Calculated properties

GaGeSbTe4 (I-4m2)
functional: DFT (LDA)
ΔH_f: -0.02 eV per atom

PbSi2Ge3 (P3m1), (0001) plane strained biaxially by +2.25%
functional: DFT-PBE
volume per atom: 26.2 Å³/atom

In4Te2SeS, sheet, -0.75% uniaxial strain along a shortest lattice vector
functional: DFT-PBE
calculated lowest direct band-gap energy E_dir: 0.984 eV

LiSbS2 (Pmmm)
functional: DFT-PBEsol
ΔH_f: -0.44 eV per atom

NiMgO2 (R-3m), (0001) plane strained biaxially by +2.4%
functional: mBJ
remark: doubtful
electron effective mass: 2.36 m_0

spinel CuCo2Se4 (Fd-3m)
functional: DFT-PBE
D_calc: 6.550 g cm⁻³
average distance from each atom to its closest neighbor: 2.386 Å
a: 10.03 Å
⟨d⟩ from the Se site to its 4 NNs: 2.388 Å

MoPtNiAl3 (Amm2), +2.4% uniaxial strain along [100]
functional: DFT (r2SCAN)
a: 3.563 Å
b-axis length: 3.876 Å
cell parameter along the c axis: 12.08 Å
D_calc: 8.573 g cm⁻³
average distance from each atom to its closest neighbor: 2.614 Å
d_min(Mo–first shell): 2.633 Å

Ga2Sc2SbN5 (I-4m2)
functional: DFT (LDA)
remark: doubtful: the gap is so narrow that the bands may be inverted
harmonic average of the effective mass of holes over crystal directions: 1.510 m_0

delafossite YCuO2 (R-3m)
functional: DFT-PBEsol
volume per atom: 15.1 Å³/atom

NiCoGeSi (P4mm)
functional: DFT (LDA)
remark: doubtful
density of states within about 0.2 eV of the Fermi energy: 0.469 states/eV per atom

HfMoN2 (P-6m2)
functional: PET-MAD-S 1.6 (machine-learned potential)
G_H: 24.33 GPa
E_VRH: 70.21 GPa
ν_H: 0.443

Ni2Pt4Ge3 (Amm2)
functional: PET-OMat-S (machine-learned potential)
ΔH_f: -0.31 eV per atom

Sn2Zn3Pt3 (Pmm2)
functional: PET-OMAD-S (machine-learned potential)
volume per atom: 16.7 Å³/atom

In2O3 (indium oxide) (C2/m), (100) plane strained biaxially by -1%
functional: DFT (r2SCAN)
volume per atom: 13.1 Å³/atom
measured: unstrained In2O3 (R-3c): volume = 12.61 Å³/atom (diffraction)

BaLaNiO4 (Cmcm)
functional: PBE+U
ΔH_f: -2.61 eV per atom

PtHfS4 (P2/m)
functional: PBE+D3(BJ)
⟨d⟩ from the Hf site to its 6 NNs: 2.533 Å

ReSTe (P6_3mc)
functional: DFT (LDA)
calculated VBM–CBM gap: 0.00 eV

MnPS3 (manganese phosphorus trisulfide) (C2/m)
functional: rev-vdW-DF2
volume per atom: 19.9 Å³/atom

ε-iron monosilicide (P2_13), (111) plane strained biaxially by -1%
functional: DFT-PBEsol
remark: without LO-TO splitting
highest phonon wavenumber at q = 0 (without LO–TO splitting): 494 cm⁻¹
measured: unstrained FeSi (cubic B20, P213): highest zone-centre phonon = 436 cm⁻¹ (Raman scattering)

WNb (Pm-3m)
functional: DFT-PBEsol
volume per atom: 16.5 Å³/atom

L12 YAl3 (Pm-3m)
functional: r2SCAN+rVV10
volume per atom: 19.0 Å³/atom

TiSi (titanium monosilicide) (Cmmm)
functional: rSCAN
remark: doubtful: it includes the strain energy of another functional's geometry
ΔH_f: -0.53 eV per atom
measured: TiSi (Pnma): formation enthalpy = -159 kJ/mol

SnSb2S2Te2, two-dimensional crystal, both in-plane lattice constants changed by +1%
functional: DFT-PBE
average distance from each atom to its closest neighbor: 2.903 Å
out-of-plane distance between the outermost atoms: 10.25 Å
d_min(Sn–first shell): 2.948 Å
largest Sn–ligand distance in the first coordination shell: 3.268 Å

PtCoRuSi6 (Imm2), (100) plane strained biaxially by -0.75%
functional: PET-MAD-S 1.6 (machine-learned potential)
remark: doubtful: it relaxed to a cell whose proportions differ from the given one's by over 8%
ΔE vs. the undeformed cell: 1.002 meV atom⁻¹
average in-plane stress (tensile positive): -1.418 GPa